{"compound": "Co3ZnGa3", "space_group": "P63/mmc", "method": "r2SCAN", "crystal density [g/cm³]": 8.32, "E_compound − E_competing phases [meV/atom]": 180, "atomization energy per atom [eV per atom]": 3.44, "electronic DOS g(EF) [per eV per atom]": 0.32}
{"compound": "MoPO₄", "space_group": "Cmcm", "method": "r2SCAN", "bulk elastic modulus [GPa]": 102}
{"compound": "γ-GaSe", "space_group": "R3m", "method": "G0W0 with the Wannier-Mott model (from r2SCAN)", "lowest direct exciton energy (G0W0+BSE) [eV]": 2.05}
{"compound": "ScLa₃O₆", "space_group": "R3̄", "method": "the RPA on the bulk modulus (on r2SCAN's orbitals)", "bulk modulus in the random-phase approximation [GPa]": 137}
{"compound": "KCuCl2F", "space_group": "P-1", "method": "r2SCAN", "formation energy [eV per atom]": -1.69}
{"compound": "CuAg₃F₆", "space_group": "P2₁/c", "method": "r2SCAN", "maximum atomic magnetic moment μ_max [Bohr magnetons]": 1.06, "saturation magnetization [T]": 0.00, "energetic preference for ferromagnetism over the lowest-lying alternative ordering [meV per magnetic atom]": -11}
{"compound": "Co5Rh4Be3", "space_group": "P4/mmm", "method": "r2SCAN", "maximum atomic magnetic moment μ_max [Bohr magnetons]": 2.17, "saturation magnetization [T]": 0.00, "absolute DOS spin polarization at EF [%]": 0.00, "energetic preference for ferromagnetism over the lowest-lying alternative ordering [meV per magnetic atom]": -5}
{"compound": "PbSr₃Se₄", "space_group": "Pm3̄m", "method": "r2SCAN+rVV10", "shear modulus μ [GPa]": 29, "Young modulus [GPa]": 73}
{"compound": "Rh₂Mg₃Sb₄", "space_group": "R3̄m", "method": "r2SCAN+rVV10", "crystal density [g/cm³]": 6.22, "E_compound − E_competing phases [meV/atom]": 134, "atomization energy per atom [eV per atom]": 3.55, "electronic DOS g(EF) [per eV per atom]": 0.54}
{"compound": "Cd₁₇Br₃₂", "space_group": "R3̄", "method": "r2SCAN+rVV10", "formation energy [eV per atom]": -0.88}
{"compound": "Rb2AgO(NO3)", "space_group": "P21", "method": "HSE06", "computed minimum direct energy gap [eV]": 2.22}
{"compound": "TiMoO4F2", "space_group": "P21/m", "method": "HSE06", "computed minimum direct energy gap [eV]": 4.16}
{"compound": "NiCuKF₆", "space_group": "P4/nmm", "method": "r2SCAN+U", "formation energy [eV per atom]": -2.23}
{"compound": "BaCr2Te4", "space_group": "Pmmn", "method": "r2SCAN", "remark": "the magnetic order is undecided", "maximum atomic magnetic moment μ_max [Bohr magnetons]": 3.20, "saturation magnetization [T]": 0.00, "energetic preference for ferromagnetism over the lowest-lying alternative ordering [meV per magnetic atom]": -1}
{"compound": "Rb₃Sb₂Br₉", "space_group": "P3̄m1", "method": "HSEsol", "cell volume per atom [Å3/atom]": 36.0, "measured": "volume 37.89 Å³/atom (diffraction)"}
{"compound": "FeTm₂C₄", "space_group": "Ibam", "method": "r2SCAN", "remark": "4f moments left out", "maximum atomic magnetic moment μ_max [Bohr magnetons]": 0.48, "saturation magnetization [T]": 0.00, "absolute DOS spin polarization at EF [%]": 0.00, "energetic preference for ferromagnetism over the lowest-lying alternative ordering [meV per magnetic atom]": -6}
{"compound": "K₂CdO₃", "space_group": "Cc", "method": "r2SCAN+rVV10", "formation energy [eV per atom]": -1.15}
{"compound": "calcium ferrite-type CaAl2O4", "space_group": "Pnma", "method": "derived from diffusion Monte Carlo on cohesion (with LDA's fixed nodes) and from the RPA on formation and cohesion (on r2SCAN's orbitals)", "RPA underestimation of the cohesive energy [eV per atom]": 0.28}
{"compound": "TiZnN₂", "space_group": "Pmc2₁", "method": "r2SCAN", "bulk elastic modulus [GPa]": 174}
{"compound": "(101̄7) Ir₄InBi₃O₁₄ surface", "space_group": "R3̄m", "method": "r2SCAN", "surface formation energy [J/m²]": 1.37}
{"compound": "MnAgSbO₄F₂", "space_group": "P1̄", "method": "r2SCAN+U+rVV10", "remark": "the magnetic order is undecided", "net spin moment [μB per atom]": 0.33}
{"compound": "InCuCo₂MnSi", "space_group": "P4/nmm", "method": "r2SCAN", "remark": "the magnetic order is undecided", "maximum atomic magnetic moment μ_max [Bohr magnetons]": 3.67, "saturation magnetization [T]": 0.89, "absolute DOS spin polarization at EF [%]": 16, "energetic preference for ferromagnetism over the lowest-lying alternative ordering [meV per magnetic atom]": 0.0}
{"compound": "Ti5Mn4Ga", "space_group": "P4/mmm", "method": "PBEsol", "formation energy [eV per atom]": -0.32}
{"compound": "Li₅AsO", "space_group": "Ama2", "method": "r2SCAN+rVV10", "formation energy [eV per atom]": -1.29}
{"compound": "LiSi₂N₃", "space_group": "Imm2", "method": "r2SCAN", "net spin moment [μB per atom]": 0.00}
{"compound": "FeCuTmSrO₅", "space_group": "P4mm", "method": "r2SCAN+U", "crystal density [g/cm³]": 6.88, "E_compound − E_competing phases [meV/atom]": 16}
{"compound": "WCuNO₆", "space_group": "P1", "method": "r2SCAN+rVV10", "cell volume per atom [Å3/atom]": 11.5}
{"compound": "ScZnLiN₂", "space_group": "P3m1", "method": "HSE06", "computed bandgap [eV]": 3.10}
{"compound": "YSbSe", "space_group": "P4/nmm", "method": "r2SCAN", "formation energy [eV per atom]": -1.53}
{"compound": "CoAgCaF₆", "space_group": "Pc", "method": "r2SCAN+U", "cell volume per atom [Å3/atom]": 12.9}
{"compound": "Mo₂Cu₂Te₅", "space_group": "R3̄", "method": "r2SCAN+rVV10", "formation energy [eV per atom]": -0.10}
{"compound": "Sc₂Se₃", "space_group": "R3̄c", "method": "diffusion Monte Carlo on cohesion (with LDA's fixed nodes)", "DMC atomization energy per atom [eV per atom]": 5.00, "measured": "Sc2Se3 (Fddd): cohesive energy 4.91 eV per atom (heats of formation)"}